Calculated properties

Q: What does MS2 give for HfPtS₄ (space group P2/m) (+1.5% equibiaxial strain in (100), other strain components zero)?
A: The hole mass (harmonic mean over directions) is 0.759 m_e.

Q: What does GGA-PBE give for Ba₃Ga₄Ni₄ (space group I4̄3m)?
A: The volume is 21 Å³/atom.

Q: What does r²SCAN give for Ge₂Si₅Sn (space group P3m1) (ε_biax = +1.6% in the (0001) plane)?
A: The volume is 23 Å³/atom.

Task: estimate the GGA-PBEsol result for zinc silicon phosphide (ZnSiP₂) (space group P3m1).
Answer: volume 19 Å³/atom

Task: estimate the PET-OMAD-S+D3(BJ) (machine-learned potential) result for lithium thiogallate (LiGaS₂) (space group Pca2₁).
Answer: bulk modulus 45 GPa

Task: estimate the rigid-ion Morse (force field) result for O₈Si₃Ti (space group R3̄m).
Answer: volume 18 Å³/atom

When RbGeI3 (Pm-3m) is measured, the volume is 43.07 Å³/atom (diffraction).
Task: estimate the rVV10+SOC result for rubidium germanium iodide (RbGeI₃) (space group Pm3̄m).
Answer: volume 42 Å³/atom

Task: estimate the r²SCAN result for Ge₄SSe₃ (space group P1̄) (remark: doubtful: it includes the strain energy of another functional's geometry).
Answer: formation energy -0.2 eV/atom

Measurements on unstrained Ga2Th (Cc type, tetragonal, I41/amd) find a band gap of 0 eV (a metal, no gap).
Q: What does AM05 give for Ga₂Th (space group I4₁/amd) (+1.6% equibiaxial strain in (001), other strain components zero)?
A: The computed band gap is 0.0 eV.

Q: What does GGA-PBE give for cesium hexafluorobismuthate (CsBiF₆) (space group R3̄) (strained +3.6% in shear between [11̄00] and [0001])?
A: The energy relative to the unstrained cell is 0.274 meV/atom and the shear stress is 0.113 GPa.

Task: estimate the r²SCAN result for a sheet of HfSeTe.
Answer: computed band gap 0.3 eV

Task: estimate the GGA-PBEsol result for CoPtSi2 (space group Pmc21) (+3.38% shear strain between [100] and [010]).
Answer: density of states within about 0.2 eV of the Fermi level 0.232 states/eV per atom, energy relative to the unstrained cell 5.900 meV/atom and shear stress 4.252 GPa

Q: What does PBE0@PBE give for Mo₄SSe₅Te₂ (space group P3m1)?
A: The computed band gap is 1.4 eV.

Q: What does vdW-DF-C09 give for WMo3Se2Te6 (space group P3m1) (+3% uniaxial strain along [1-100])?
A: The mean electron effective mass is 0.80 m_e.

Task: estimate the SevenNet-0 (machine-learned potential) result for Hf₃O₈Sn (space group P3m1) (ε_biax = +1.6% in the (0001) plane).
Answer: energy relative to the unstrained cell 3.791 meV/atom and mean in-plane stress, positive in tension 1.259 GPa

Q: What does PBE0@PBE give for MgO₆Sn₅ (space group P4mm)?
A: The computed band gap is 1.5 eV.

Experiment gives RbBr (Fm-3m) a band gap of 7.2 eV (NaCl structure).
Q: What does GW (G0W0 from PBE) give for rock-salt RbBr (space group Fm-3m)?
A: The computed smallest direct gap is 6.756 eV.

Task: estimate the GGA-PBE result for Al₂MgO₆Zr (space group R32).
Answer: computed smallest direct gap 3.736 eV

Task: estimate the GGA-PBE result for Ba2RuTaO6 (space group P4/mmm).
Answer: volume 14 Å³/atom

In the lab, FeWO4 (P2/c) shows an ordered moment of 4.75 μB (for Fe, at 30 K, by neutron diffraction, on a powder).
Task: estimate the BLYP result for ferberite (iron tungstate).
Answer: density of states within about 0.4 eV of the Fermi level 0.476 states/eV per atom, spin polarisation near the Fermi level -99.87 % and largest spin moment on one atom 3.557 μB

In experiments on Ni (Fm-3m), the volume is 10.94 Å³/atom (293 K, diffraction).
Task: estimate the LDA result for nickel (Ni).
Answer: volume 10 Å³/atom

As measured, unstrained Si (Fd-3m) has a highest zone-centre phonon of 520 cm⁻¹ (Raman scattering).
Task: estimate the GFN1-xTB (tight binding) result for beta-tin silicon (space group I4₁/amd) (under uniaxial strain of +4.5% in the [110] direction, other dimensions fixed) (remark: without LO-TO splitting).
Answer: highest zone-center phonon frequency 259 cm-1

As measured, unstrained Sb2Se3 (Pnma) has a volume of 26.92 Å³/atom (diffraction).
Task: estimate the PBE+D3(BJ) result for antimony selenide (Sb₂Se₃) (space group Pnma) (ε_biax = +2.25% in the (100) plane).
Answer: volume 27 Å³/atom

Q: What does GGA-PBE give for sodium tantalate (NaTaO₃) (space group Cmcm)?
A: The lowest optical phonon at the zone centre (negative if imaginary) is 22.15 cm⁻¹, the mean electronic relative permittivity is 2.852 and the long-wavelength refractive index (mean over directions) is 1.689.

Task: estimate the GGA-PBE result for N₅Sc₃Y₂ (space group C2/m) (ε_biax = -1.5% in the (001) plane).
Answer: longest distance from Sc to its first shell of neighbours 2.363 Å and strain normal to the (001) plane 0.805 %

Task: estimate the WC result for O₄TaTi (space group Cmmm).
Answer: volume 11 Å³/atom

Task: estimate the LDA result for Mo2V2S7Te (space group P3m1) (remark: doubtful: it includes the strain energy of another functional's geometry).
Answer: formation energy -0.9 eV/atom

Q: What does r²SCAN give for Hg₃STe₅Zn₃ (space group P3m1)?
A: The lattice constant a is 4.393 Å, the lattice constant c is 21.84 Å, the density is 6.680 g/cm³ and the mean distance to the nearest neighbour is 2.654 Å.

Task: estimate the GGA-PBEsol result for Hf₃N₆NbTi₂ (space group Amm2).
Answer: longest distance from Ti to its first shell of neighbours 2.249 Å

Q: What does PET-OMAD-S (machine-learned potential) give for HgMgO₄Zn₂ (space group P3m1) (strained +2.25% in shear between [0001] and [11̄00])?
A: The energy relative to the unstrained cell is 0.476 meV/atom and the shear stress is 0.507 GPa.

Experiment gives unstrained Y2Ge2O7 (P43212) a volume of 13.01 Å³/atom (295 K, diffraction).
Q: What does PET-MAD-S 1.6 (machine-learned potential) give for pyrochlore Y2Ge2O7 (space group Fd-3m) (+1.2% uniaxial strain along [111])?
A: The volume is 11 Å³/atom.

Q: What does LDA give for HfO₆Pb₂Sn (space group P4/mmm) (5 GPa)?
A: The computed smallest direct gap is 2.477 eV.